| Crystal | Space group | Case | measured | Method | Volume [Å³ per atom] |
|---|---|---|---|---|---|
| ordered Sn0.5Si0.5O2 | Cmmm, orthorhombic | biaxially strained by +2% in the (010) plane | - | WC | 11 |
| RhTa5 | P4/mmm, tetragonal | biaxially strained by -2% in the (001) plane | - | r2SCAN+SOC | 17 |
| BaSb2SnZn | Cmc21, orthorhombic | - | - | HSE03 | 32 |
| Ag4Au | I4/m, tetragonal | external pressure of 2.5 GPa | - | PET-OMat-S (machine-learned potential) | 17 |
| BeO | P63/m | - | BeO (P63mc): volume = 6.90 Å³/atom (diffraction) | DFT (LDA) | 8 |
| Cd2Ir3Zr2 | R-3m, rhombohedral | [1-100] axis strained uniaxially by +1.2% | - | DFT (r2SCAN) | 19 |
| TiZrSnS6 | Cm | +1.6% biaxial strain in the (001) plane | - | MACE-MPA-0+D3(BJ) (machine-learned potential) | 22 |
| kesterite Cu2S4SnZn | - | - | volume = 20.02 Å³/atom (293 K, diffraction) | DFT (r2SCAN) | 20 |
| ordered ZnS0.8Se0.2 | R3m, rhombohedral | - | - | DFT-PBEsol | 20 |
| AgCuZnSiSe4 | I-4 | +1% biaxial strain in the (100) plane | - | DFT (r2SCAN) | 23 |
| ordered Ta0.5Nb0.5WB | Pm, monoclinic | - | - | PET-OMat-S (machine-learned potential) | 14 |
| LaBiV2O8 | I-4m2 | - | - | DFT (r2SCAN) | 15 |
| ordered Rb2S0.5Se0.5 | P4/mmm, tetragonal | - | - | r2SCAN+D4 | 41 |
| Nb3Pd | Pm-3n | - | - | optPBE-vdW | 18 |
| C2InTi4Zn | P-6m2, hexagonal | - | - | DFT (r2SCAN) | 14 |
| Pd2Ti | I4/mmm, tetragonal | - | - | DFT-PBEsol | 15 |
| As2CaLaPd2 | P-3m1, trigonal | - | - | PET-OMat-S (machine-learned potential) | 22 |
| CMg2NV4 | P-3m1, trigonal | - | - | optB86b-vdW | 13 |
| ordered Cs0.5Rb0.5KS | P4mm, tetragonal | - | - | DFT-PBEsol | 34 |
| CsKWO2F4 | Cm | +1.5% biaxial strain in the (001) plane | - | DFT (r2SCAN) | 18 |
| InAlS2 | Cm | - | - | r2SCAN+rVV10 | 24 |
| PdRuSi2 | Pmc21, orthorhombic | - | - | TM | 14 |
| Zr2Pd4HgAu | Cmmm | - | - | PET-OMAD-S (machine-learned potential) | 17 |
| AgSn2 | Fm-3m, cubic | biaxially strained by -0.8% in the (111) plane | - | hybrid DFT (HSE06) | 26 |